Calculations on CdHgZnTe$_{3}$ [P3m1] (-0.8% uniaxial deformation along [11-20]) with Stillinger-Weber (force field) yield a strain energy E$_{s}$ of 0.346 meV/atom and a σ$_{uniaxial}$ (tensile > 0) of -0.438 GPa.

Calculations on As$_{8}$Te$_{9}$ [R-3m] with PBE+D3(BJ) yield an electronic density of states near the Fermi level (within about 0.4 eV) of 0.207 states/eV per atom.

With GGA-PBE, we obtain for ZrMoN$_{2}$ [P-6m2] an electronic density of states near the Fermi level (within about 0.2 eV) of 0.255 states/eV per atom and an average electron speed at the Fermi level of 2.215 10⁵ m/s.

With GGA-PBE, we obtain for TiMo$_{2}$Si$_{6}$ [C222] (strained +3% in shear between [010] and [001]) an electronic density of states near the Fermi level (within about 0.2 eV) of 0.387 states/eV per atom.

With r²SCAN, we obtain for CaCO$_{3}$ [Pnma] (remark: doubtful) a hole effective mass m$_{h}$* harmonically averaged over directions of 2.765 m_0.

Calculations on zinc-blende BeSe (-1.2% uniaxial deformation along [111]) with GFN1-xTB (tight binding) yield a volume of 16.9 Å³ per atom.

Calculations on ordered ZnS$_{0.5}$Se$_{0.5}$ [P-4m2] ((110)-plane biaxial strain: -1.5%) with Stillinger-Weber (force field) yield a strain energy E$_{s}$ of 3.827 meV/atom and a half-trace of the in-plane stress tensor (compression negative) of -1.921 GPa.

Calculations on CsRbLi4I6 [C2/m] with GGA-PBE yield a lattice constant a of 7.924 Å, a b lattice parameter of 14.75 Å, a unit cell dimension c of 7.922 Å, a density ρ of 3.729 g/cc, a mean nearest-neighbour (NN) spacing of 3.002 Å and a lattice parameter β (conventional cell) of 104.3 deg.

Calculations on InGaTlSb$_{3}$ [Imm2] with PET-MAD-S 1.6 (machine-learned potential) yield a lowest Γ-point phonon frequency excluding acoustic modes (imaginary reported as negative) of 31.62 cm^-1.

With r²SCAN, we obtain for Zr$_{2}$Ti$_{2}$NbN$_{5}$ [Immm] an electronic density of states near the Fermi level (within about 0.2 eV) of 0.404 states/eV per atom.

Calculations on fluorite CdF$_{2}$ (fixed CaF$_{2}$ cell) with GGA-PBEsol yield a calculated direct band gap of 3.273 eV. When unstrained CdF2 (Fm-3m) is measured, the smallest direct gap is 8.7 eV.

With LDA, we obtain for ordered In$_{0.6}$Ga$_{0.4}$Sb [R3m] ((0001)-plane biaxial strain: -2%) an electronic density of states near the Fermi level (within about 0.2 eV) of 0.030 states/eV per atom, a strain energy E$_{s}$ of 8.193 meV/atom and a half-trace of the in-plane stress tensor (compression negative) of -2.179 GPa.

With AM05, we obtain for SnGe$_{2}$ [P-6m2] a calculated energy band gap of 0.00 eV.

Calculations on GaAl4Sb5 [I-4] with GGA-PBE yield a formation energy from the elements of -0.17 eV per atom.

Calculations on Cs$_{2}$Se [P2$_{1}$/c] with PBE+D3(BJ) yield a formation energy from the elements of -1.34 eV per atom.

With GGA-PBE, we obtain for MnFe$_{3}$ [C2/m] an electronic density of states near the Fermi level (within about 0.4 eV) of 1.158 states/eV per atom and a largest atomic spin magnetic moment of 1.869 Bohr magnetons.

With r²SCAN+D3(BJ), we obtain for ordered Sn$_{0.75}$Ge$_{0.25}$Se$_{2}$ [P2/m] (remark: doubtful: the gap is so narrow that the bands may be inverted) an effective mass of electrons of 0.33 m_0.

Calculations on NaCrO$_{2}$ [C2/m] (strained +1.12% in shear between [010] and [001]) with r²SCAN yield a mean nearest-neighbour (NN) spacing of 2.093 Å, a minimum distance from Cr to its nearest neighbors of 2.015 Å and a distance from Cr to its farthest first-shell neighbor of 2.017 Å.

Calculations on a sheet of Ge2SSe3 with PET-OMAD-S (machine-learned potential) yield a formation energy from the elements of -0.18 eV per atom.

Calculations on ordered Cs$_{0.25}$Rb$_{0.75}$H [Pm-3m] with GGA-PBEsol yield a volume of 27.4 Å³ per atom.

With r²SCAN, we obtain for NaZnF$_{3}$ [Pnma] ((001)-plane biaxial strain: +3%) a strain energy E$_{s}$ of 7.458 meV/atom and a half-trace of the in-plane stress tensor (compression negative) of 3.634 GPa.

Calculations on Ba2HfO4 [I4/mmm] (at 8 GPa) with GGA-PBE yield a volume of 16.1 Å³ per atom.

Calculations on Mg$_{2}$ZrSnO$_{6}$ [Fm-3m] with LDA yield a calculated direct band gap of 0.991 eV.

With GGA-PBE, we obtain for TaC [P6$_{3}$/mmc] a volume of 13.2 Å³ per atom. As measured, TaC (Fm-3m) has a volume of 11.04 Å³/atom (diffraction).